Computed values

Compound & Symmetry & Case & Functional & Remark & Heat of formation [eV atom⁻¹] & measured \\
\hline
Ti$_{2}$MgBaO$_{6}$ & Pmm2 & - & DFT-PBE & - & -2.94 & - \\
SiGe$_{9}$ & R3m & - & SevenNet-0 (machine-learned potential) & - & 0.00 & - \\
Au$_{2}$Eu$_{2}$Sr & R$\bar{3}$ & - & PBE+U & - & -0.67 & - \\
BaSrTi2O6 & Pm & - & DFT-PBE & - & -3.12 & - \\
NiPtFe & I4mm & - & DFT (r2SCAN) & doubtful: it includes the strain energy of another functional's geometry & -0.18 & - \\
ZrSiCSn & Pmm2 & - & DFT-PBEsol & - & 0.31 & - \\
InGa3AlN5 & P1 & P1 order with 60% unlike pairs & PET-OMAD-S (machine-learned potential) & - & -0.63 & - \\
TlYO$_{3}$ & R32 & - & SevenNet-0 (machine-learned potential) & - & -2.11 & - \\
InBPSb & Pmm2 & - & DFT-PBEsol & - & 0.18 & - \\
CoPd & P$\bar{6}$m2 & - & DFT-PBE & - & 0.10 & - \\
MnCdS$_{2}$ & Cm & - & DFT-PBE & doubtful: it includes the strain energy of another functional's geometry & -0.60 & - \\
AlLuLa$_{2}$O$_{6}$ & P4/mmm & - & DFT (r2SCAN) & - & -3.50 & - \\
MoWSTe$_{3}$ & P$\bar{3}$m1 & - & rev-vdW-DF2 & - & -0.30 & - \\
NaLaGe2O6 & I-42m & - & DFT-PBE & doubtful: it includes the strain energy of another functional's geometry & -2.05 & - \\
copper(II) selenide & F$\bar{4}$3m & - & DFT-PBEsol & - & -0.11 & CuSe (P63/mmc): formation enthalpy = -39.6 kJ/mol (at 298 K, by calorimetry) \\
GeBi$_{2}$Sb$_{2}$Se$_{7}$ & P$\bar{3}$m1 & - & DFT (LDA) & doubtful: it includes the strain energy of another functional's geometry & -0.28 & - \\
Co$_{4}$ScLiSe$_{8}$ & F$\bar{4}$3m & - & DFT-PBEsol & - & -0.56 & - \\
Y2O2Se & I4/mmm & - & WC & doubtful: it includes the strain energy of another functional's geometry & -3.25 & - \\
TiNbO$_{4}$ & P4/mmm & - & SCAN & doubtful: it includes the strain energy of another functional's geometry & -2.94 & - \\
InGaAsP & Pmm2 & - & DFT (r2SCAN) & doubtful: it includes the strain energy of another functional's geometry & -0.40 & - \\
NbTaN$_{2}$ & Ama2 & - & DFT (LDA) & doubtful: it includes the strain energy of another functional's geometry & -1.56 & - \\
SbGaNAs & Pm & - & DFT-PBEsol & - & 0.08 & - \\
Ga$_{4}$PAs$_{2}$Sb & Amm2 & - & PBE+D3(BJ) & - & -0.23 & - \\
Ga$_{2}$Zn$_{3}$O$_{6}$ & R3m & - & SevenNet-l3i5 (machine-learned potential) & - & -1.60 & - \\
Ga4Te2SeS & P3m1 & - & PET-OMat-S+D3(BJ) (machine-learned potential) & - & -0.43 & - \\
Sn3GeSe4 & Imma & - & DFT (LDA) & - & -0.32 & - \\
Si$_{2}$GeO$_{6}$ & C2 & - & vdW-DF2 & - & -2.33 & - \\
VTiZr$_{2}$Si$_{8}$ & P2 & - & DFT-PBE & doubtful: it includes the strain energy of another functional's geometry & -0.49 & - \\
GdB3C3 & R3m & - & DFT-PBEsol & - & -0.12 & - \\
MoZrS$_{8}$ & P422 & - & SevenNet-l3i5 (machine-learned potential) & - & -0.51 & - \\
ZrSi$_{3}$Ge$_{4}$ & P3m1 & - & DFT-PBEsol & - & 0.17 & - \\
NbZrC$_{2}$ & Pmmn & - & DFT-PBEsol & - & -0.81 & - \\